Computed values

rhombohedral Ge3 O8 Si1 (space group R-3), uniaxially strained by +1.6% along [1-100] by PBE+D3 → CBM effective mass 0.19 m_0
tetragonal Ba1 O6 Pb1 Sn1 Ti1 (space group P42/mmc), uniaxial strain ∥ [001]: -2.4%, transverse dimensions constant by RPBE → calculated energy band gap 2.78 eV
Ag (space group Fm-3m) by PBEsol → crystallographic density D_x 10.77 g/cm3, mean distance to the closest neighbouring atom 2.865 angstrom, a-axis length 4.052 angstrom, average Ag-site bond length (12 nearest neighbors) 2.865 angstrom; vs measured: density = 10.49 g/cm³ (cubic), a = 4.09 Å (fcc)
rock-salt BaTe (space group Fm-3m) by MACE-MPA-0 (machine-learned potential) → average volume per atom 44.4 Å3/atom; vs measured: volume = 42.62 Å³/atom (diffraction)
Mg4SSe3 (space group R3m) by PBEsol → calculated minimum direct band gap 2.540 eV
orthorhombic N3 Nb1 Ta1 Ti1 (space group Imm2), under biaxial strain of +1.2% in the (010) plane by r²SCAN → electronic DOS in a window of about ±0.2 eV centered on the Fermi energy 0.352 states/eV per atom, E_strained − E_unstrained 5.313 meV atom⁻¹, average of the two in-plane principal stresses (tension taken as positive) 7.219 GPa
tetragonal Co2 Fe2 Ni1 (space group I4mm) by LDA (remark: doubtful) → electronic DOS in a window of about ±0.2 eV centered on the Fermi energy 1.525 states/eV per atom
Mo2 S3 Se1, two-dimensional crystal by HSE03 → calculated minimum direct band gap 2.172 eV
trigonal S2 Se6 Sn3 Ti1 (space group P3m1), under 1.5 GPa by PET-MAD-S 1.6+D3(BJ) (machine-learned potential) → average volume per atom 23.4 Å3/atom
hexagonal Ag1 C1 Zr2 (space group P63/mmc), in the Zr2InC lattice by PBEsol → electronic DOS in a window of about ±0.2 eV centered on the Fermi energy 0.864 states/eV per atom
rhombohedral scandium aluminate (ScAlO3) (space group R32) by r2SCAN+rVV10 → calculated energy band gap 4.94 eV
tetragonal Bi4 Ca2 Hf1 Mn1 (space group P-4m2), under biaxial strain of -0.75% in the (001) plane by SevenNet-0 (machine-learned potential) → E_strained − E_unstrained 0.654 meV atom⁻¹, average of the two in-plane principal stresses (tension taken as positive) -0.488 GPa
tetragonal Cd1 O2 Zn1 (space group P-4m2), under biaxial strain of -2.4% in the (001) plane by LDA (remark: without LO-TO splitting) → maximum zone-center phonon frequency (no LO-TO splitting) 546 cm^-1
w-indium(III) nitride, under biaxial strain of +2% in the (0001) plane by r²SCAN → E_strained − E_unstrained 9.650 meV atom⁻¹, average of the two in-plane principal stresses (tension taken as positive) 4.899 GPa
monoclinic Mo1 Te8 W3 (space group Pm), under 2 GPa by PBE+D3(BJ) → electronic DOS in a window of about ±0.4 eV centered on the Fermi energy 0.314 states/eV per atom
tetragonal Ge1 Sc2 Se2 Te2 (space group I-4m2) by r²SCAN → crystallographic density D_x 5.139 g/cm3, mean distance to the closest neighbouring atom 2.798 angstrom, a-axis length 5.667 angstrom, lattice parameter c 11.59 angstrom, average Sc-site bond length (6 nearest neighbors) 2.823 angstrom
trigonal Ga1 In2 S3 Se1 (space group P3m1), under 4.5 GPa by PBE+D3(BJ) → a-axis length 3.826 angstrom, lattice parameter c 12.41 angstrom, crystallographic density D_x 5.011 g/cm3, mean distance to the closest neighbouring atom 2.441 angstrom, min. In–1NN distance 2.492 angstrom, longest In–X distance (X = first-shell neighbor) 2.736 angstrom
tetragonal Hf1 O8 V2 Zr1 (space group P422) by PBEsol → average volume per atom 10.2 Å3/atom
rhombohedral Mg1 Pb1 Se2 (space group R-3m) by SevenNet-0 (machine-learned potential) → elastic stiffness coefficient c44 32.29 GPa, ν_VRH 0.307, polycrystalline longitudinal sound velocity 3.888 km s⁻¹, transverse elastic wave velocity in the polycrystal 2.050 km s⁻¹, Debye temperature Θ_D from the average sound velocity 232.3 K
tetragonal Pb2 Sn1 Sr1 (space group P4/mmm), under 1 GPa by PBE → average volume per atom 30.4 Å3/atom
VCrCl6, sheet by revPBE → work function φ 5.75 eV
tetragonal Al2 Ni1 Ta1 (space group I4/mmm), under 1.5 GPa by PBE → electronic DOS in a window of about ±0.2 eV centered on the Fermi energy 0.804 states/eV per atom, ⟨v_F⟩ 2.702 10⁵ m/s
WMoN2 (space group P-6m2), +1.2% shear strain between [1-100] and [0001] by optB88-vdW → calculated energy band gap 0.00 eV
rock-salt HfN (space group Fm-3m) by rev-vdW-DF2 → electronic DOS in a window of about ±0.2 eV centered on the Fermi energy 0.308 states/eV per atom, ⟨v_F⟩ 10.76 10⁵ m/s, G_Hill 161.7 GPa, polycrystalline Young's modulus (Hill) 407.4 GPa, elastic stiffness coefficient c11 627.7 GPa, elastic stiffness coefficient c12 110.2 GPa; vs measured: shear modulus = 202 GPa (cubic), Young's modulus = 420 GPa (ceramic, 298 K, 5% porosity), C11 = 679 GPa (rock salt), C12 = 119 GPa (rock salt)
ceria (CeO2) (space group Fm-3m) by PET-OMat-S+D3(BJ) (machine-learned potential) → average volume per atom 13.4 Å3/atom; vs measured: volume = 13.20 Å³/atom (diffraction)
trigonal C3 N3 Nb4 V2 (space group P3m1) by PET-OMat-S (machine-learned potential) → minimum optical phonon frequency ω_min at the Γ point (imaginary modes negative) 66.49 cm^-1
LaScAl2O6 (space group P-3m1) by WC → calculated minimum direct band gap 3.838 eV
tetragonal Mg4 S1 Te3 (space group P-4m2), under biaxial strain of +0.75% in the (001) plane by PBE → calculated energy band gap 2.10 eV
tetragonal Ge2 Si1 Sn1 (space group P-4m2), ε_biax = +2% in the (001) plane, all other strains zero by PBE → mean distance to the closest neighbouring atom 2.553 angstrom, min. Ge–1NN distance 2.513 angstrom, longest Ge–X distance (X = first-shell neighbor) 2.671 angstrom
rhombohedral manganese(II) selenide (MnSe) (space group R-3m), under biaxial strain of +1.5% in the (0001) plane by PET-OMat-S (machine-learned potential) → E_strained − E_unstrained 2.603 meV atom⁻¹, average of the two in-plane principal stresses (tension taken as positive) 1.413 GPa
trigonal C1 Hf1 N1 Ta1 (space group P3m1) by SCAN → electronic DOS in a window of about ±0.2 eV centered on the Fermi energy 0.611 states/eV per atom, ⟨v_F⟩ 3.355 10⁵ m/s
monoclinic Li5 O5 Ta1 (space group C2/m) by PBE → average volume per atom 10.0 Å3/atom